## Ta8Nb3W2 (P-1), (10-1) surface
r2SCAN results
work function Φ: 3.8 eV

## BaY2O4 (Pnma, No. 62)
HSE06 results
cell volume per atom: 15 Å3/atom

## AgTe (Pnma)
HSE06 with spin-orbit coupling where it matters, averaged at 300 K, over all directions results
avg. m_h* at the HSE06 level: 0.67 mₑ

## MgPtF6 (R-3, No. 148)
r2SCAN results
modulus of elasticity in shear: 30 GPa
elastic modulus: 71 GPa

## Li2NiMnTi2O8 (C2/m, No. 12)
r2SCAN+U results
cell volume per atom: 10 Å3/atom

## paranatrolite (Na2Al2Si3O10·3H2O)
r2SCAN results
ΔH_f: -2.3 eV/atom

## Ca3Bi2Te6 (R-3m, No. 166)
r2SCAN+rVV10 results
ΔH_f: -1.2 eV/atom

## AlGe (F-43m, No. 216)
r2SCAN results
net magnetization: 0.0 μB/atom

## Li5Nb7S14 (C2/c, No. 15)
r2SCAN results
ΔH_f: -1.5 eV/atom

## Nb4W2Mo3 (I4/mmm, No. 139)
r2SCAN results
computed band gap E_g: 0.0 eV

## Ta3SnC (Cmcm), (010) surface
r2SCAN results
work function Φ: 4.3 eV

## Bi2OSe2 (P4/nmm, No. 129)
HSE06 results
computed direct gap E_g^dir: 1.13 eV
computed SOC-corrected band gap: 0.48 eV

## Ta5Ru6Rh (Immm, No. 71), dilute Cr impurity
r2SCAN results
Cr solution enthalpy: 0.06 eV
Cr solution enthalpy at saturation: 0.06 eV
misfit volume of Cr: 0.6 Å3

## Ba6La2Al4O15 (Cc, No. 9)
r2SCAN results
electronic dielectric constant: 3.75
frequency of the lowest-lying optic mode at the zone centre: 47 cm^-1
maximum zone-center phonon frequency with LO-TO splitting: 828 cm^-1

## ordered Ta0.5Nb0.5ON (C2/m, No. 12)
HSE06 results
computed direct gap E_g^dir: 3.14 eV

## Fe3Ir4 (I4/mmm, No. 139)
r2SCAN results
modulus of elasticity in shear: 114 GPa
elastic modulus: 298 GPa

## Hf2BeAl3 (R-3m, No. 166)
r2SCAN results
net magnetization: 0.0 μB/atom

## AgSn3Se4 (Cmmm, No. 65)
r2SCAN+rVV10 results
cell volume per atom: 25 Å3/atom

## Nb3Te4S2 (C2/m, No. 12)
r2SCAN+rVV10 results
computed band gap E_g: 0.0 eV

## kesterite Cu2ZnSnS4
r2SCAN results
clamped-ion permittivity ε_∞ computed with the r2SCAN functional: 9.20
measured: electronic permittivity = 7 (room-temperature ellipsometry)

## Mg2ZnSe2S (Cmc21, No. 36)
DD-r2SCANH with spin-orbit coupling results
energy by which the lowest direct gap exceeds the band gap with the DD-r2SCANH functional: 0.00 eV

## ScNi4H4 (I4/m, No. 87)
r2SCAN results
mass per unit volume: 6.85 g/cm^3
decomposition energy ΔE_d (compound minus competing phases): 63 meV per atom
cohesive energy: 3.79 eV/atom
density of states at the Fermi level: 0.16 per eV per atom

## ScC (Pnma, No. 62), dilute Te impurity
r2SCAN results
E_sol(Te_C): 2.97 eV
E_sol(Te_C) at the solubility limit: 4.98 eV
volume change per Te atom substituting for C: 22.1 Å3

## CeNiZn (P-62m), (10-11) surface
r2SCAN results
surface energy γ: 1.3 J/m²

## Ni3IrSi4 (P21/m, No. 11)
r2SCAN results
modulus of elasticity in shear: 96 GPa
elastic modulus: 246 GPa

## (100) BaPt2Al5 surface (Immm, No. 71), slab: large
RPBE results
DFT-RPBE adsorption energy E_ads of O: -1.875 eV

## Nb2CH2 (P-3m1, No. 164)
r2SCAN results
modulus of elasticity in shear: 109 GPa
elastic modulus: 280 GPa

## HfMo2O8 (P-31c, No. 163)
r2SCAN+U results
mass per unit volume: 4.66 g/cm^3
decomposition energy ΔE_d (compound minus competing phases): -7 meV per atom

## HfTa5C6 (C2/m, No. 12), dilute Ho impurity
r2SCAN results
E_sol(Ho_Hf): -1.25 eV
E_sol(Ho_Hf) at the solubility limit: 0.19 eV
volume change per Ho atom substituting for Hf: 4.1 Å3

## (211) Ti3Nb13 surface (Pm-3m, No. 221)
r2SCAN results
surface energy γ: 2.3 J/m²

## Ba3Pd6In5 (Immm)
r2SCAN results
modulus of elasticity in shear: 17 GPa
elastic modulus: 46 GPa

## ordered CdSe0.8S0.2 (P3m1, No. 156)
r2SCAN+rVV10 results
bulk modulus: 55 GPa